Calculated properties

| Compound | Space group | Case | Theory | Remark | Calculated band gap [eV] | lab value |
|---|---|---|---|---|---|---|
| CoNi2Si6 | Immm | (100) surface plane, slab thickness = 3.8 Å | PW91 | - | 0.00 | - |
| Cd2SSe | R3m | (11-20) surface plane, slab thickness = 4.2 Å | HSE06@PBE | - | 2.84 | - |
| CsRbPtCl6 | F-43m | (110) surface plane, slab thickness = 7.4 Å | HSE06@PBE | - | 3.58 | - |
| Mg3F2Br4 | I4/mmm | (100) surface plane, slab thickness = 7.8 Å | DFT (PBE) | - | 3.87 | - |
| Co3Se4 | - | (001) film, about 11 Å thick, with S for the outermost Se | HSEsol | - | 0.00 | - |
| 6H-ZnS | - | (10-10) surface plane, slab thickness = 4.4 Å | HSE06@PBE | - | 1.74 | bulk ZnS (6H, P63mc): band gap = 3.84 eV |
| alpha-GeTe | R3m | (11-20) surface plane, slab thickness = 8.3 Å | HSE06@PBE | - | 0.91 | bulk GeTe (R3m): optical gap = 0.8 eV (crystalline, approximate absorption edge, probably Burstein-shifted above the true gap) |
| BiSbSeTe2 | R3m | - | GLLB-SC | - | 0.25 | - |
| GeSb2Te4 | R3m | sheet, 1 layer | DFT (LDA) | - | 0.42 | - |
| beta-Sn | - | (100) surface plane, slab thickness = 14.6 Å | DFT (PBEsol) | - | 0.00 | bulk Sn (I41/amd): band gap = 0 eV (a metal, no gap) |
| Lu2Si4TaNbO16 | P-4m2 | - | HSE06@PBE | - | 4.81 | - |
| polar orthorhombic ZrO2 | - | (100) surface plane, slab thickness = 5.3 Å | PBE0@PBE | doubtful: a label or description may not fit the structure that was computed | 6.42 | bulk ZrO2 (phase not stated): band gap = 5.8 eV |
| SnPtSeS3 | - | sheet | DFT (PBEsol) | - | 0.93 | - |
| W2Mo2S7Se | Pm | - | PBE0@PBE | - | 1.92 | - |
| 2H-CdI2 | P-3m1 | atomically thin sheet, layer count 2 | MS2 | - | 2.70 | CdI2 (P-3m1): band gap = 3.48 eV (an indirect gap, at 77 K, by optical absorption, on a single crystal) |
| NaLuO2 | I41/amd | - | HSE06@PBE | - | 5.99 | - |
| GeAsSe | Pnna | atomically thin sheet, layer count 2 | PBE+D3(BJ) | - | 1.65 | - |
| zinc-blende InP | F-43m | - | HSE06@PBE | - | 1.37 | band gap = 1.35 eV (cubic (-43m)) |
| TiVCr2O4Cl4 | - | atomically thin sheet | DFT (PBEsol) | - | 0.00 | - |
| Pd2Ni3 | Immm | (001) surface plane, slab thickness = 6.8 Å | DFT (PBEsol) | - | 0.00 | - |
| TiSnSe4 | P21/m | atomically thin sheet, layer count 2 | DFT (LDA) | doubtful: the gap is so narrow that the bands may be crossed or inverted | 0.03 | - |
| HgZnSe2 | R3m | (11-20) surface plane, slab thickness = 8.3 Å | DFT (PBEsol) | - | 1.07 | - |
| MoTe2 | - | atomically thin sheet | hybrid DFT (HSE06) | - | 0.00 | - |
| WSSe | Cm | sheet, 2 layers | DFT (LDA) | - | 1.38 | WSSe (P3m1): optical gap = 1.89 eV (film, 1 layer, 4 K, reflectance contrast and photoluminescence) |